GGA-PBEsol predicts that V2MoZn (space group P4/nmm) has a calculated electronic band gap of 0.00 eV. HSE gives ordered GaP0.6As0.4 (space group Imm2) (at the lattice parameters of Al5P3As2) a calculated electronic band gap of 2.08 eV. In experiments on unstrained GaP0.6As0.4 (alloy, F-43m), the band gap is 2.1 eV (300 K). r²SCAN predicts that In2Ga3As3Bi2 (space group R3m) has a calculated electronic band gap of 0.00 eV. HSE predicts that CsScTe2 (space group R3m) has a calculated electronic band gap of 1.71 eV. PBEsol+D3(BJ)+SOC gives InAl3N2As2 (space group P3m1) ((11-20) biaxial strain, ε = +1%) a calculated electronic band gap of 0.00 eV. mBJ+SOC gives AlBAs2 (space group P-4m2) a calculated electronic band gap of 1.20 eV. WC gives α-Rb2Te (space group Pnma) a calculated electronic band gap of 1.71 eV. Measurements on Rb2Te (phase not stated) find a band gap of 3.3 eV. HISS gives Mo2SSe2Te (space group Pm) ((001) biaxial strain, ε = +1%) a calculated electronic band gap of 1.36 eV. HSE predicts that InB4N5 (space group I-4m2) has a calculated electronic band gap of 2.89 eV. r2SCAN-L gives Ni2Au (space group Fd-3m) a calculated electronic band gap of 0.00 eV. HSEsol predicts that InGaSTe (space group P-3m1) (-1.5% biaxial strain in the (0001) plane, other dimensions held) has a calculated electronic band gap of 0.34 eV. HISS gives MgZn2In2O6 (space group R3m) ((11-20) biaxial strain, ε = +1%) a calculated electronic band gap of 3.43 eV.